{"formula": "Al1 Cu2 In1 O4", "sg": "C2/m", "case": "+1% biaxial strain in (001), no Poisson relaxation", "xc": "DFT-HSE06", "theoretical smallest direct gap [eV]": 2.510}
{"formula": "B1 Ga1 P2", "sg": "P3m1", "case": "-1% [0001] uniaxial strain", "xc": "revPBE", "V/N [Å³ per atom]": 16}
{"formula": "Mo1 S6 Ti1 W1", "case": "free-standing 2D crystal, uniaxial ΔL/L0 = +0.5% along the in-plane direction orthogonal to a shortest lattice vector", "xc": "PW91", "E_vac − E_CBM [eV]": 5.9}
{"formula": "indium monoselenide (InSe)", "sg": "Pnnm", "case": "lattice fixed to that of InS", "xc": "WC", "remark": "without LO-TO splitting", "top zone-centre optical mode [cm⁻¹]": 249, "measured": "unstrained InSe (gamma (layered), R3m): highest zone-centre phonon = 227 cm⁻¹ (Raman)"}
{"formula": "Ge2 Se3 Sn1", "sg": "Cm", "xc": "DFT-PBE", "theoretical smallest direct gap [eV]": 0.245}
{"formula": "Co3 Ir3 Mo1 Ta1", "sg": "Amm2", "case": "under biaxial strain of -1.5% in the (010) plane", "xc": "DFT-PBE", "density of states N(E) averaged over approximately EF ± 0.2 eV [states/eV per atom]": 0.705}
{"formula": "smithsonite (zinc carbonate)", "case": "under biaxial strain of -3% in the (10-10) plane", "xc": "PET-OMat-S (machine-learned potential)", "strain energy per atom [meV atom⁻¹]": 11.52, "mean in-plane stress (negative in compression) [GPa]": -6.415}
{"formula": "B1 tin carbide", "xc": "DFT-PBE", "density of states N(E) averaged over approximately EF ± 0.2 eV [states/eV per atom]": 0.445, "average Fermi velocity [10⁵ m/s]": 6.599, "arithmetic mean of the Voigt and Reuss shear moduli [GPa]": 98.50, "Young's modulus E in the Hill approximation [GPa]": 237.3, "elastic stiffness coefficient c11 [GPa]": 242.2, "elastic stiffness coefficient c12 [GPa]": 79.51}
{"formula": "Al2NCl", "case": "sheet", "xc": "GLLB-SC", "directional harmonic mean hole mass ⟨1/mh*⟩⁻¹ [m0]": 1.401}
{"formula": "1T-zirconium diselenide", "xc": "LAK", "remark": "doubtful: it includes the strain energy of another functional's geometry", "ΔE (vs. P21/c phase) [meV atom⁻¹]": -136.4}
{"formula": "Co1 Pb2 Se4 Zn1", "sg": "P4/mmm", "xc": "DFT-PBEsol", "E_form [eV atom⁻¹]": -0.1}
{"formula": "wurtzite indium(III) phosphide", "sg": "P6_3mc", "case": "-0.8% [1-100] uniaxial strain", "xc": "Vashishta (force field)", "strain energy per atom [meV atom⁻¹]": 0.418, "applied uniaxial stress (σ > 0 for tension) [GPa]": -0.644}
{"formula": "Co1 Mn1 Ni6", "sg": "Pmm2", "xc": "DFT-PBE", "d_max from Ni to its first coordination shell [angstrom]": 2.578}
{"formula": "Mg1 Pb1 Se1 Te1", "sg": "P3m1", "case": "P = 1.5 GPa", "xc": "DFT-HSE06", "theoretical E_gap [eV]": 1.3}
{"formula": "PbSi5C6", "sg": "P3m1", "xc": "PET-OMAD-S+D3(BJ) (machine-learned potential)", "V/N [Å³ per atom]": 11}
{"formula": "Hf1 Se3 Sn1 Te1", "sg": "Cm", "xc": "DFT (LDA)", "theoretical E_gap [eV]": 0.0}